Calculated properties

formula & symmetry & case & method & remark & result & lab value \\
\hline
cubic Ca2O6PbSn & Fm-3m, No. 225 & - & r²SCAN & - & density ρ 6.008 g cm⁻³; average nearest-neighbour interatomic distance 2.200 Å; unit-cell parameter a 8.218 Å; Ca-site bond length averaged over the 12 nearest neighbours 2.906 Å & - \\
cubic Li2O4W & Fd-3m, No. 227 & (001) biaxial strain, ε = +2.4% & HSE06@PBE & - & calculated minimum direct band gap 6.477 eV & - \\
monoclinic AlB7N6P2 & Cm, No. 8 & under 1.5 GPa & PBE+D4 & - & effective mass of electrons 0.64 m₀ & - \\
half-Heusler NiSbTi & - & in the NiMnSb lattice & LDA & - & average DOS within approximately ±0.2 eV of the Fermi level 1.180 states/eV per atom; ⟨vF⟩ 2.373 10⁵ m/s; largest local magnetic moment (spin contribution) 0.000 μB & - \\
tetragonal GaLuO4Sr & I4mm, No. 107 & - & HSE06@PBE & - & calculated minimum direct band gap 5.357 eV & - \\
trigonal CdF6LiNi & P-31c, No. 163 & - & PBE+U & - & unit-cell parameter a 5.153 Å; c 9.636 Å & - \\
monoclinic AlGa6InN8 & Pm, No. 6 & (010) biaxial strain, ε = +0.5% & GFN1-xTB (tight binding) & - & V/N 13.4 A^3/atom & - \\
bcc Ti & - & - & r²SCAN & - & V/N 17.9 A^3/atom & volume 17.68 Å³/atom (298 K, diffraction) \\
triclinic Al3B2InN6 & P1, No. 1 & - & PBEsol & - & enthalpy of formation -1.04 eV per atom & - \\
tetragonal Be2GeLi2S & P4mm, No. 99 & - & PBE & - & lowest zone-center optical phonon frequency (negative if imaginary) -94.61 cm^-1 & - \\
Ni3Sn2Sb2 & C2/m & - & LDA & - & calculated energy gap 0.00 eV & - \\
pre-perovskite PbTiO3 & I4/m & +3% biaxial strain in the (001) plane, other dimensions held & PBEsol & - & directional harmonic mean hole mass ⟨1/mh*⟩⁻¹ 1.082 m₀; elastic strain energy 7.294 meV per atom; average in-plane stress (tensile positive) 2.854 GPa & - \\
tetragonal AgZn & P4/mmm, No. 123 & initial space group P4/mmm & revPBE+D3(BJ) & - & average DOS within approximately ±0.2 eV of the Fermi level 0.236 states/eV per atom; ⟨vF⟩ 14.62 10⁵ m/s & - \\
tetragonal MgO6Sr2Te & P4/mmm, No. 123 & - & r2SCAN+D4 & - & V/N 12.8 A^3/atom & - \\
YbNb2O6 & P4/mmm & - & MACE-MPA-0 (machine-learned potential) & - & enthalpy of formation -2.93 eV per atom & - \\
monoclinic Fe4MnNi11 & Cm, No. 8 & - & r²SCAN & - & magnetization M 1.45 μB per atom & - \\
tetragonal K2NbO6Sb & P4/mmm, No. 123 & - & PBE & - & lowest zone-center optical phonon frequency (negative if imaginary) -233.9 cm^-1 & - \\
hexagonal Al3Ir & P-6m2, No. 187 & - & PET-OMAD-S (machine-learned potential) & - & V/N 15.3 A^3/atom & - \\
trigonal ordered Ge0.75Si0.25 & P3m1, No. 156 & (0001) biaxial strain, ε = -2.25% & PBEsol & - & V/N 21.3 A^3/atom & - \\
monoclinic Al2GaInN4 & Pm, No. 6 & - & PET-OMAD-S (machine-learned potential) & - & V/N 11.8 A^3/atom & - \\
hexagonal NV & P6_3/mmc, No. 194 & - & PBE & - & V/N 8.7 A^3/atom & NV (Fm-3m): volume 8.77 Å³/atom (diffraction) \\
rock-salt CNb & - & - & LDA & - & average DOS within approximately ±0.2 eV of the Fermi level 0.353 states/eV per atom; ⟨vF⟩ 8.307 10⁵ m/s; G_VRH 227.1 GPa; VRH Young's modulus 556.3 GPa; elastic stiffness constant C11 756.9 GPa; elastic stiffness constant C12 126.8 GPa & shear modulus 198 GPa (room-temperature experiment of Brown et al. 1966), Young's modulus 580 GPa, C11 620 GPa (rock salt, single crystal), C12 200 GPa (rock salt, single crystal) \\
trigonal ordered ReS1.5Te0.5 & P3m1, No. 156 & - & LDA & doubtful: it includes the strain energy of another functional's geometry & enthalpy of formation -0.30 eV per atom & - \\
trigonal Mg2O4Si & P-3m1, No. 164 & ε_[0001] = +2%, uniaxial & rigid-ion Morse (force field) & - & V/N 10.9 A^3/atom & unstrained Mg2O4Si (Pnma): volume 10.37 Å³/atom (diffraction) \\